Calculated properties

NaLi3Al4O8 (space group C2) / DFT-PBEsol / E_form: -2.73 eV atom⁻¹
ZrSiC2 (space group P3m1, trigonal) / DFT-PBE (remark: doubtful: it includes the strain energy of another functional's geometry) / E_form: -0.01 eV atom⁻¹
GaS (space group R-3m) / PBE+D3 (remark: doubtful: it includes the strain energy of another functional's geometry) / E_form: -0.73 eV atom⁻¹; vs measured: GaS (P63/mmc): formation enthalpy = -210 kJ/mol (298 K, thermochemical tables)
rock-salt sodium iodide / DFT (r2SCAN) (remark: doubtful: it includes the strain energy of another functional's geometry) / E_form: -1.61 eV atom⁻¹; vs measured: formation enthalpy = -287.7 kJ/mol (compiled standard enthalpy)
Ti3InO6 (space group R3, rhombohedral) / RPBE (remark: doubtful: it includes the strain energy of another functional's geometry) / E_form: -2.37 eV atom⁻¹
HfZr2CN2 (space group P3m1, trigonal) / DFT-PBE (remark: doubtful: it includes the strain energy of another functional's geometry) / E_form: -1.52 eV atom⁻¹
wurtzite gallium antimonide / PBE+D3(BJ) (remark: doubtful: it includes the strain energy of another functional's geometry) / E_form: -0.11 eV atom⁻¹; vs measured: GaSb (F-43m): formation enthalpy = -43.9 kJ/mol (298 K)
GaAlO3 (space group R32) / DFT-PBEsol / E_form: -2.51 eV atom⁻¹
TaSe2 (space group P63/mmc), sheet, 1 layer / optB88-vdW (remark: doubtful: it includes the strain energy of another functional's geometry) / E_form: -0.75 eV atom⁻¹
Fe2PtNi9 (space group Cmmm, orthorhombic) / DFT-PBEsol (remark: doubtful) / E_form: -0.06 eV atom⁻¹
Re3S4Cl (space group P-1, triclinic), ultrathin sheet, 1-layer-thick film / DFT (LDA) (remark: doubtful: it includes the strain energy of another functional's geometry) / E_form: -0.71 eV atom⁻¹
NiSnBr6 (space group R3, rhombohedral), ultrathin sheet, 1-layer-thick film / rev-vdW-DF2 / E_form: -0.73 eV atom⁻¹
KLi3PbO4 (space group P-1, triclinic) / MACE-MPA-0 (machine-learned potential) / E_form: -1.66 eV atom⁻¹
Sn3GeSi2 (space group Imm2, orthorhombic) / PBE+D3(BJ) (remark: doubtful: it includes the strain energy of another functional's geometry) / E_form: 0.14 eV atom⁻¹
Ta2V2CN3 (space group Fmm2, orthorhombic) / DFT-PBE / E_form: -0.88 eV atom⁻¹
Hf2CN (space group Pmmn) / MACE-MPA-0 (machine-learned potential) / E_form: -1.49 eV atom⁻¹
ordered SnS1.25Te0.75 (space group R3m, rhombohedral) / MACE-MPA-0 (machine-learned potential) / E_form: -0.26 eV atom⁻¹
PbSnO2 (space group P21/m), sheet, 1 layer / rev-vdW-DF2 / E_form: -1.28 eV atom⁻¹
PtNiAl2 (space group I4/mmm) / DFT (r2SCAN) / E_form: -0.85 eV atom⁻¹
MnFePtNi9 (space group P4mm) / DFT (r2SCAN) (remark: doubtful: it includes the strain energy of another functional's geometry) / E_form: -0.13 eV atom⁻¹
Na4MnNiCl8 (space group P2/m, monoclinic) / PET-OMat-S (machine-learned potential) / E_form: -1.55 eV atom⁻¹
Ba2SnTiO6 (space group Fm-3m, cubic) / SevenNet-0+D3(BJ) (machine-learned potential) / E_form: -2.80 eV atom⁻¹
ordered InSb0.25As0.75 (space group I-42m, tetragonal) / DFT-PBE / E_form: 0.03 eV atom⁻¹
defect chalcopyrite cadmium gallium selenide / rSCAN (remark: doubtful: it includes the strain energy of another functional's geometry) / E_form: -0.75 eV atom⁻¹
ThAlPt2 (space group Cmcm, orthorhombic) / DFT-PBEsol / E_form: -1.01 eV atom⁻¹
alpha-aluminium arsenate / MACE-MPA-0+D3(BJ) (machine-learned potential) / E_form: -2.16 eV atom⁻¹; vs measured: formation enthalpy = -1431.1 kJ/mol (298.15 K)
Sc2Sb2S3Te3 (space group Cm) / PET-OMAD-S (machine-learned potential) (remark: doubtful: it includes the strain energy of another functional's geometry) / E_form: -0.77 eV atom⁻¹
TiVO4 (space group Pc) / PBE+rVV10L (remark: doubtful: it includes the strain energy of another functional's geometry) / E_form: -2.75 eV atom⁻¹
ZnHgTe2 (space group R3m) / r2SCAN+rVV10 / E_form: -0.32 eV atom⁻¹
PdPtGe (space group Pm) / PET-OMat-S (machine-learned potential) / E_form: -0.47 eV atom⁻¹
TaVN2 (space group P-6, hexagonal) / DFT-PBE / E_form: -1.07 eV atom⁻¹
ordered Sn0.5Ge0.5S2 (space group P2/m, monoclinic), ultrathin sheet, 1-layer-thick film / r2SCAN+D3(BJ) (remark: doubtful: it includes the strain energy of another functional's geometry) / E_form: -0.40 eV atom⁻¹